| formula | space group | case | measured | theory | remark | result |
|---|---|---|---|---|---|---|
| WSeS | P-3m1, #164 | - | WSeS (P3m1): optical gap 1.89 eV (film, 1 layer, 4 K, reflectance contrast and photoluminescence) | rev-vdW-DF2 | - | calculated widest gap in the density of states around EF 0.798 eV; calculated gap between the highest occupied and lowest unoccupied levels 0.798 eV |
| Zn2SSe | P-4m2, #115 | - | - | PBE0@PBE | - | calculated widest gap in the density of states around EF 3.245 eV; calculated gap between the highest occupied and lowest unoccupied levels 3.245 eV |
| Ga2Te5 | I4/m | - | Ga2Te5 (I4/m): smallest direct gap 1.36 eV (film, optical absorption corrected for scattering) | LAK | - | calculated widest gap in the density of states around EF 1.419 eV; calculated gap between the highest occupied and lowest unoccupied levels 1.419 eV |
| Cs4PCl | Pmc2_1, #26 | neutral V_Cl, supercell of 24 atoms | - | PBE0 | doubtful: the run may have ended in a false, metastable or unconverged electronic or spin state | calculated widest gap in the density of states around EF 0.632 eV; calculated gap between the highest occupied and lowest unoccupied levels 0.632 eV; largest local spin magnetic moment μ_spin 0.228 μ_B |
| CdIn2O4 | I4_1/amd, #141 | N_O, 1/16 substitution | - | PBEsol+D3 | - | calculated widest gap in the density of states around EF 0.291 eV; calculated gap between the highest occupied and lowest unoccupied levels 0.000 eV |
| Sr3CaHF7 | Amm2 | neutral F vacancy (site 4 of 5), 24-atom cell | - | HSE06@PBE | - | calculated widest gap in the density of states around EF 3.820 eV; calculated gap between the highest occupied and lowest unoccupied levels 1.260 eV; total spin moment per cell 1 μ_B; largest local spin magnetic moment μ_spin 0.030 μ_B |
| LiBiCl6 | R-3, #148 | - | - | DFT-PBEsol | - | calculated widest gap in the density of states around EF 4.288 eV; calculated gap between the highest occupied and lowest unoccupied levels 0.726 eV |
| NaSb3F10 | P63 | neutral F vacancy (site 2 of 4), 28-atom cell | undoped NaSb3F10 (P63): optical gap 5.0 eV (at an unstated temperature) | HSE06@PBE | - | calculated widest gap in the density of states around EF 2.695 eV; calculated gap between the highest occupied and lowest unoccupied levels 2.076 eV; total spin moment per cell 1 μ_B; largest local spin magnetic moment μ_spin 0.327 μ_B |
| MgZnO2 | Pm | Sb substituting for Mg (site 3 of 3), 1 in 6 | MgZnO2 (alloy, P63mc): band gap 4.5 eV (film) | DFT-PBEsol | - | calculated widest gap in the density of states around EF 1.451 eV; calculated gap between the highest occupied and lowest unoccupied levels 0.000 eV |
| GeBi2Sb2Te7 | P3m1, #156 | - | - | DFT (LDA) | - | calculated widest gap in the density of states around EF 0.209 eV; calculated gap between the highest occupied and lowest unoccupied levels 0.209 eV |
| KAuS | Cmcm | N substituting for S, 1 in 8 | - | DFT-PBEsol | - | calculated widest gap in the density of states around EF 1.325 eV; calculated gap between the highest occupied and lowest unoccupied levels 0.448 eV |
| LaYAl2O6 | R32, #155 | Ge_Al, 1/8 substitution | - | HSE06+D3(BJ)-ATM | - | calculated widest gap in the density of states around EF 5.929 eV; calculated gap between the highest occupied and lowest unoccupied levels 0.000 eV |
| AlPS4 | I222 | I substituting for S, 25% I | - | DFT-HSE06 | doubtful: a missing or small moment may come from starting with too little spin, or none | calculated widest gap in the density of states around EF 2.215 eV; calculated gap between the highest occupied and lowest unoccupied levels 0.000 eV; total spin moment per cell 0.036 μ_B; largest local spin magnetic moment μ_spin 0.009 μ_B |
| HfSnO4 | Cmmm, #65 | in-plane biaxial strain of -0.8%, (010)-oriented, i.e. {110} in the tetragonal setting | - | mBJ | - | calculated widest gap in the density of states around EF 4.113 eV; calculated gap between the highest occupied and lowest unoccupied levels 4.113 eV |
| Mg2Zn3O5 | Imm2, #44 | - | Zn0.6Mg0.4O (alloy, wurtzite, P63mc): optical gap 4.35 eV (film, 298 K, direct-gap plot, excitonic edge, barrier layer, optical transmittance) | DFT-HSE06 | - | calculated widest gap in the density of states around EF 3.134 eV; calculated gap between the highest occupied and lowest unoccupied levels 3.134 eV |
| Sn2Si3GeN8 | Pm | Hf substituting for Sn (site 1 of 2), 1 in 4 | - | HSE06@PBE | - | calculated widest gap in the density of states around EF 3.443 eV; calculated gap between the highest occupied and lowest unoccupied levels 3.443 eV |
| Ba3SrNb2O9 | P-3m1 | W substituting for Nb, 1 in 4 | - | DFT-HSE06 | - | calculated widest gap in the density of states around EF 3.030 eV; calculated gap between the highest occupied and lowest unoccupied levels 0.062 eV |
| SnPtS4 | Imma, #74 | neutral S_Pt, supercell of 24 atoms | - | HSE06@PBE | - | calculated widest gap in the density of states around EF 1.457 eV; calculated gap between the highest occupied and lowest unoccupied levels 1.457 eV |
| Sc2MgO4 | Fd-3m, #227 | neutral V_Sc, supercell of 28 atoms | - | DFT-HSE06 | - | calculated widest gap in the density of states around EF 3.888 eV; total spin moment per cell 3 μ_B; largest local spin magnetic moment μ_spin 0.504 μ_B |
| GeSiO4 | P2_1, #4 | neutral V_O (site 3 of 4), supercell of 24 atoms | - | HSE06@PBE | - | calculated widest gap in the density of states around EF 5.414 eV; calculated gap between the highest occupied and lowest unoccupied levels 5.414 eV |
| InGa3S4 | P3m1, #156 | - | - | PBE+D3 | - | calculated widest gap in the density of states around EF 1.165 eV; calculated gap between the highest occupied and lowest unoccupied levels 1.165 eV |
| MoO3-II | P21/m | - | MoO3 (orthorhombic layered, Pnma): band gap 3.0 eV | DFT-r2SCAN | - | calculated widest gap in the density of states around EF 2.332 eV; calculated gap between the highest occupied and lowest unoccupied levels 2.332 eV |
| NaSi2N3 | Cmc2_1, #36 | Cd_Na, 16.7% Cd substitution | - | DFT-HSE06 | - | calculated widest gap in the density of states around EF 3.025 eV; calculated gap between the highest occupied and lowest unoccupied levels 0.538 eV; total spin moment per cell 0.981 μ_B; largest local spin magnetic moment μ_spin 0.329 μ_B |
| ScInAl2O6 | R3, #146 | Ti_Al (site 1 of 2), 1/8 substitution | - | DFT-r2SCAN | - | calculated widest gap in the density of states around EF 4.061 eV; calculated gap between the highest occupied and lowest unoccupied levels 0.000 eV |
| H4NF | P6_3mc, #186 | - | - | PBE0@PBE | - | calculated widest gap in the density of states around EF 8.802 eV; calculated gap between the highest occupied and lowest unoccupied levels 8.802 eV |
| GaS | - | Cd_Ga in a sheet, 1/18 substitution | - | PBE0@PBE | - | calculated widest gap in the density of states around EF 2.289 eV; calculated gap between the highest occupied and lowest unoccupied levels 1.547 eV; total spin moment per cell 1 μ_B; largest local spin magnetic moment μ_spin 0.122 μ_B |
| Ag2GaAlS4 | I-4, #82 | - | - | r²SCAN+D4 | - | calculated widest gap in the density of states around EF 1.990 eV; calculated gap between the highest occupied and lowest unoccupied levels 1.990 eV |
| LiAlW2O8 | P2, #3 | - | - | HSE06@PBE | - | calculated widest gap in the density of states around EF 4.831 eV; calculated gap between the highest occupied and lowest unoccupied levels 4.831 eV |
| stannite Cu2ZnGeSe4 | I-42m, #121 | Pb_Cu, 1/8 substitution | undoped Cu2ZnGeSe4 (phase not stated): band gap 1.6 eV (direct) | DFT-PBE | - | calculated widest gap in the density of states around EF 0.214 eV; calculated gap between the highest occupied and lowest unoccupied levels 0.000 eV |
| polar orthorhombic HfO2 | Pca2_1, #29 | neutral V_Hf, supercell of 24 atoms | HfO2 (phase not stated): band gap 5.6 eV (approximate, gate dielectric) | PBE0 | doubtful | calculated widest gap in the density of states around EF 3.459 eV; calculated gap between the highest occupied and lowest unoccupied levels 0.000 eV; total spin moment per cell 2 μ_B; largest local spin magnetic moment μ_spin 0.691 μ_B |
| BaSrCd4As4 | P-3m1, #164 | - | - | HSE06@PBE | - | calculated widest gap in the density of states around EF 0.778 eV; calculated gap between the highest occupied and lowest unoccupied levels 0.778 eV |
| Hg9Zn9P2S16 | Cm, #8 | middle impurity pair | - | DFT-r2SCAN | - | calculated widest gap in the density of states around EF 0.512 eV; calculated gap between the highest occupied and lowest unoccupied levels 0.000 eV |